DFT results

| formula | space group | case | functional | remark | result | measured |
|---|---|---|---|---|---|---|
| Co2Fe | I4/mmm, tetragonal | - | DFT (PBEsol) | - | DOS near E_F (about ±0.2 eV) 0.796 states/eV per atom; average electron speed at the Fermi level 3.743 10⁵ m/s; spin polarization near the Fermi level -51.51 %; maximum local spin moment 2.587 μB | - |
| delta1-molybdenum mononitride | - | - | DFT-LDA | - | DOS near E_F (about ±0.2 eV) 0.525 states/eV per atom; average electron speed at the Fermi level 6.424 10⁵ m/s | - |
| AsGaInN | Pm, monoclinic | +1% uniaxial strain along [010] | r²SCAN+rVV10 | - | DOS near E_F (about ±0.2 eV) 0.083 states/eV per atom | - |
| bcc ruthenium metal | - | - | LAK | - | DOS near E_F (about ±0.2 eV) 1.701 states/eV per atom; average electron speed at the Fermi level 4.124 10⁵ m/s | - |
| CaCd6Hf | P4/mmm, tetragonal | +1.6% uniaxial strain along [100] | DFT (PBEsol) | - | DOS near E_F (about ±0.2 eV) 0.619 states/eV per atom; strain energy per atom 1.409 meV/atom; uniaxial stress (+ tensile, − compressive) 1.359 GPa | - |
| IrNbPtW5 | Pmm2, orthorhombic | - | DFT (r2SCAN) | - | DOS near E_F (about ±0.2 eV) 0.947 states/eV per atom | - |
| CoMg | P-6m2, hexagonal | - | SCAN | - | DOS near E_F (about ±0.2 eV) 0.843 states/eV per atom; average electron speed at the Fermi level 3.487 10⁵ m/s; spin polarization near the Fermi level -63.47 %; maximum local spin moment 1.812 μB | - |
| Ba2ZrRuO6 | P4/mmm | - | DFT (PBEsol) | - | DOS near E_F (about ±0.2 eV) 0.355 states/eV per atom; spin polarization near the Fermi level -0.66 %; maximum local spin moment 1.211 μB | - |
| NbS2Se2W | - | atomically thin sheet, -1% uniaxial strain along a shortest lattice vector | DFT (PBE) | - | DOS near E_F (about ±0.2 eV) 0.512 states/eV per atom | - |
| SrMn2P2 | P-3m1 | - | r²SCAN+rVV10 | doubtful: it relaxed to a cell whose proportions differ from the given one's by over 8% | DOS near E_F (about ±0.2 eV) 0.324 states/eV per atom; spin polarization near the Fermi level -33.85 %; maximum local spin moment 4.307 μB | - |
| rocksalt indium monoselenide | - | - | PBE+D3 | - | DOS near E_F (about ±0.2 eV) 0.497 states/eV per atom; average electron speed at the Fermi level 8.447 10⁵ m/s | - |
| Cu3Mn2 | I4/mmm, tetragonal | -0.5% uniaxial strain along [100] | DFT (PBEsol) | - | DOS near E_F (about ±0.2 eV) 0.629 states/eV per atom; spin polarization near the Fermi level -42.08 %; maximum local spin moment 3.452 μB; strain energy per atom 0.004 meV/atom; uniaxial stress (+ tensile, − compressive) 0.014 GPa | - |
| CaCu5-type Cu5La | P6/mmm, hexagonal | - | LAK | - | DOS near E_F (about ±0.2 eV) 0.625 states/eV per atom | - |
| Ni3PdSi4 | Pm, monoclinic | +0.5% uniaxial strain along [100] | DFT (PBE) | - | DOS near E_F (about ±0.2 eV) 0.316 states/eV per atom; strain energy per atom 0.167 meV/atom; uniaxial stress (+ tensile, − compressive) 1.005 GPa | - |
| Al2MoNbNi4 | P4/mmm, tetragonal | - | DFT (PBE) | - | DOS near E_F (about ±0.2 eV) 0.601 states/eV per atom | - |
| MoW | R-3m, rhombohedral | at 3 GPa | r²SCAN+SOC | doubtful: the k-mesh, or the interpolation on it, may be too coarse | DOS near E_F (about ±0.2 eV) 0.694 states/eV per atom; average electron speed at the Fermi level 6.753 10⁵ m/s | - |
| CSTa2 | R-3m, rhombohedral | -1.2% biaxial strain in the (10-10) plane | DFT (PBEsol) | - | DOS near E_F (about ±0.2 eV) 0.323 states/eV per atom; average electron speed at the Fermi level 5.826 10⁵ m/s; strain energy per atom 5.394 meV/atom; average in-plane normal stress (+ tensile, − compressive) -5.432 GPa | - |
| ReSeTe | - | atomically thin sheet | DFT (PBE) | - | DOS near E_F (about ±0.2 eV) 0.783 states/eV per atom | - |
| Pd2Si4TiZr | Pm, monoclinic | - | DFT (r2SCAN) | - | DOS near E_F (about ±0.2 eV) 0.268 states/eV per atom | - |
| Hg2PdZn | Pmm2, orthorhombic | +3% biaxial strain in the (001) plane, other dimensions held | optB88-vdW | - | DOS near E_F (about ±0.2 eV) 0.385 states/eV per atom; average in-plane normal stress (+ tensile, − compressive) 3.767 GPa | - |
| palladium | Fm-3m, cubic | - | r²SCAN+rVV10 | - | DOS near E_F (about ±0.2 eV) 2.052 states/eV per atom; average electron speed at the Fermi level 2.926 10⁵ m/s; Voigt–Reuss–Hill shear modulus 44.36 GPa; modulus of elasticity (Hill average) 123.8 GPa; elastic constant C11 228.8 GPa; elastic constant C12 179.6 GPa | shear modulus 48 GPa (polycrystal, 298 K), Young's modulus 113 GPa (fcc), C11 227.1 GPa (single crystal, 300 K), C12 171 GPa (fcc, single crystal) |
| Ag3K5 | P3m1, trigonal | - | r²SCAN+D4 | - | DOS near E_F (about ±0.2 eV) 0.483 states/eV per atom | - |
| L12 Rh3Ta | - | - | vdW-DF-cx | - | DOS near E_F (about ±0.2 eV) 0.539 states/eV per atom; average electron speed at the Fermi level 5.282 10⁵ m/s; Voigt–Reuss–Hill shear modulus 168.9 GPa; modulus of elasticity (Hill average) 425.5 GPa; elastic constant C11 456.2 GPa; elastic constant C12 214.2 GPa | - |
| WC-type molybdenum phosphide | - | -3% biaxial strain in the (0001) plane, other dimensions held | DFT (PBEsol) | - | DOS near E_F (about ±0.2 eV) 0.339 states/eV per atom; average electron speed at the Fermi level 6.957 10⁵ m/s; strain energy per atom 43.02 meV/atom; average in-plane normal stress (+ tensile, − compressive) -17.11 GPa | - |
| platinum diarsenide | I4/mmm, tetragonal | - | DFT (PBEsol) | - | DOS near E_F (about ±0.2 eV) 0.451 states/eV per atom; average electron speed at the Fermi level 6.947 10⁵ m/s | - |
| Ge5Sn | I-4m2, tetragonal | - | PW91 | - | DOS near E_F (about ±0.2 eV) 0.064 states/eV per atom | - |
| NbS4W | P-6m2, hexagonal | on the lattice of WReS4 | DFT (PBEsol) | - | DOS near E_F (about ±0.2 eV) 0.413 states/eV per atom | - |
| CN2Ta6 | P312, trigonal | +2.4% uniaxial strain along [0001], other dimensions held | DFT (PBE) | - | DOS near E_F (about ±0.2 eV) 0.298 states/eV per atom | - |
| D022 vanadium trialuminide | I4/mmm, tetragonal | - | DFT-LDA | - | DOS near E_F (about ±0.2 eV) 0.250 states/eV per atom; average electron speed at the Fermi level 2.017 10⁵ m/s | - |
| CsCl-type AgZn | - | - | DFT (PBEsol) | - | DOS near E_F (about ±0.2 eV) 0.243 states/eV per atom; average electron speed at the Fermi level 14.66 10⁵ m/s; Voigt–Reuss–Hill shear modulus 26.92 GPa; modulus of elasticity (Hill average) 74.88 GPa; elastic constant C11 121.1 GPa; elastic constant C12 110.6 GPa | C11 101.9 GPa (ultrasonic pulse-echo data of Matsuo 1980) |
| S3TeVW | P3m1, trigonal | on the lattice of WMoS3Te | PBE+D3(BJ) | - | DOS near E_F (about ±0.2 eV) 0.429 states/eV per atom; spin polarization near the Fermi level -44.65 %; maximum local spin moment 0.683 μB | - |
| Co2PtNiSi4 | Pm | - | DFT (PBEsol) | - | DOS near E_F (about ±0.2 eV) 0.259 states/eV per atom | - |